First-principles data

| Crystal | Symmetry | System | Method | Remark | Result | experimental value |
|---|---|---|---|---|---|---|
| LiLuSTe | P3m1, No. 156 | - | PBEsol | - | volume 24.9 Å³/atom | - |
| PbMgSSe | P63mc | at 1 GPa | LDA | - | theoretical band gap 1.14 eV | - |
| Ta2NbSnS8 | Pmm2 | on the lattice of Ta2NbVS8 | r2SCAN+D3(BJ) | - | mean distance to the nearest neighbour 2.454 Å; mean distance from the Sn site to its 6 nearest neighbours 2.550 Å | - |
| BaSrNi$_{2}$O$_{6}$ | Fm$\bar{3}$m, No. 225 | - | TM | doubtful | density of states within about 0.4 eV of the Fermi level 0.962 states/eV per atom; spin polarisation near the Fermi level -43.10 % | - |
| Cs$_{3}$KLi$_{2}$P$_{2}$ | Pm, No. 6 | - | AM05 | - | theoretical smallest direct gap 1.007 eV | - |
| PbSnSSe | P2/m, No. 10 | (010) plane strained biaxially by +0.8% | r2SCAN | - | energy relative to the unstrained cell 0.941 meV/atom; mean in-plane stress, positive in tension 0.713 GPa | - |
| MoRu$_{3}$ | Pmm2, No. 25 | - | PBEsol | - | electron-phonon coupling constant λ 0.667; electrons' mean free path at 300 K 4.851 nm | - |
| ScRhAu$_{2}$ | I4/mmm, No. 139 | - | r2SCAN-L | - | density of states within about 0.2 eV of the Fermi level 0.382 states/eV per atom; mean Fermi velocity 3.982 10⁵ m/s | - |
| AlB$_{2}$P$_{2}$As | I$\bar{4}$m2, No. 119 | (001) plane strained biaxially by -1% | PBEsol | - | volume 14.8 Å³/atom | - |
| Nb$_{3}$Au | Cmmm, No. 65 | - | PET-MAD-S 1.6 (machine-learned potential) | - | volume 17.9 Å³/atom | Nb3Au (Pm-3n): volume = 17.56 Å³/atom (diffraction) |
| Ga$_{2}$AlB$_{2}$N$_{5}$ | R3m, No. 160 | - | HISS | - | theoretical smallest direct gap 5.400 eV; hole mass (harmonic mean over directions) 0.740 m_e | - |
| CdMg4SSe4 | I-4m2 | - | PET-OMAD-S (machine-learned potential) | - | elastic constant C44 19.07 GPa; Poisson's ratio (Hill average) 0.373; longitudinal speed of sound in a polycrystal 4.293 km/s; transverse speed of sound in a polycrystal 1.934 km/s; elastic Debye temperature 219.9 K | - |
| CsLiPdF$_{6}$ | P312, No. 149 | - | SOGGA | - | theoretical smallest direct gap 2.284 eV | - |
| In$_{7}$As$_{2}$Sb$_{5}$ | R3m, No. 160 | uniaxial strain ε = +0.75% along [11$\bar{2}$0] | r2SCAN | - | volume 33.4 Å³/atom | - |
| Zn3S2Te | P63mc | - | r2SCAN | - | formation energy -0.78 eV/atom | - |
| Sn$_{2}$TaNbO$_{7}$ | Cm, No. 8 | uniaxial strain ε = +3% along [001] | r2SCAN | - | mean transverse strain -0.842 % | - |
| ZrRhPdAu | Pmmm, No. 47 | uniaxial strain ε = +0.8% along [010] | PBEsol | - | volume 16.0 Å³/atom | - |
| ordered Sn$_{0.25}$Si$_{0.25}$Ge$_{0.5}$ | P3m1, No. 156 | P = 6 GPa | r2SCAN | - | density of states within about 0.2 eV of the Fermi level 0.066 states/eV per atom | - |
| TiAgZn | P$\bar{6}$m2, No. 187 | lattice parameters set to HfAgZn values | r2SCAN-L | - | density of states within about 0.2 eV of the Fermi level 0.964 states/eV per atom; mean Fermi velocity 2.816 10⁵ m/s | - |
| Mg2Sc2Au3Zn | P-4m2 | - | PET-OMat-S (machine-learned potential) | - | shear modulus (Hill average) 31.10 GPa; Young's modulus (Hill average) 83.56 GPa; elastic constant C11 143.7 GPa; elastic constant C12 43.89 GPa; elastic constant C13 78.51 GPa; elastic constant C33 110.5 GPa | - |
| C1 Hf3 Mo1 N3 | Pm-3m | - | HSE06 | - | formation energy -1.25 eV/atom | - |
| Ca2PtAu | Amm2 | - | PBEsol | - | formation energy -0.80 eV/atom | - |
| Zr$_{2}$WSi$_{6}$ | C222, No. 21 | - | PBEsol+SOC | - | theoretical band gap 0.00 eV | - |
| AlRhF$_{6}$ | R$\bar{3}$, No. 148 | uniaxial strain ε = -3% along [1$\bar{1}$00] | HSE06 | - | theoretical band gap 4.40 eV | - |
| YPtGe$_{3}$ | I4mm, No. 107 | - | r2SCAN-L | - | formation energy -0.51 eV/atom | - |
| AuIn2 | Fm-3m | +1.6% uniaxial strain along [111], other dimensions held | HISS | - | theoretical band gap 0.00 eV | unstrained AuIn2 (Fm-3m): band gap = 0 eV (a metal, no gap) |
| SrPdO$_{3}$ | P6$_{3}$mc, No. 186 | - | HSE06 | - | mean electron effective mass 1.81 m_e | - |
| wurtzite cadmium(II) telluride | - | (11$\bar{2}$0) plane strained biaxially by +1% | GLLB-SC | - | theoretical band gap 1.25 eV | CdTe (P63mc): band gap = 1.47 eV (film, UV-Vis absorption) |
| ZrTa | P4/nmm, No. 129 | - | PBEsol | - | elastic Debye temperature 252.6 K | - |
| beta-tellurium(VI) oxide | - | uniaxial strain ε = +0.8% along [0001] | r2SCAN | - | lattice constant a 4.918 Å; lattice constant c 13.17 Å; density 6.343 g/cm³; mean distance to the nearest neighbour 1.916 Å; shortest distance from Te to its first shell of neighbours 1.916 Å; longest distance from Te to its first shell of neighbours 1.916 Å | unstrained TeO3 (R-3c): a = 4.9, c = 13.02 Å (powder X-ray diffraction), density = 5.07 g/cm³ |
| silver aluminium diselenide | P3m1, No. 156 | uniaxial strain ε = +1.5% along [1$\bar{1}$00] | r2SCAN | without LO-TO splitting | highest zone-center phonon frequency 360 cm-1 | - |
| elemental gallium | R$\bar{3}$m, No. 166 | P = 3 GPa | PET-OMat-S (machine-learned potential) | - | volume 21.5 Å³/atom | Ga (Cmcm) at ambient pressure: volume = 18.63 Å³/atom (220 K, diffraction) |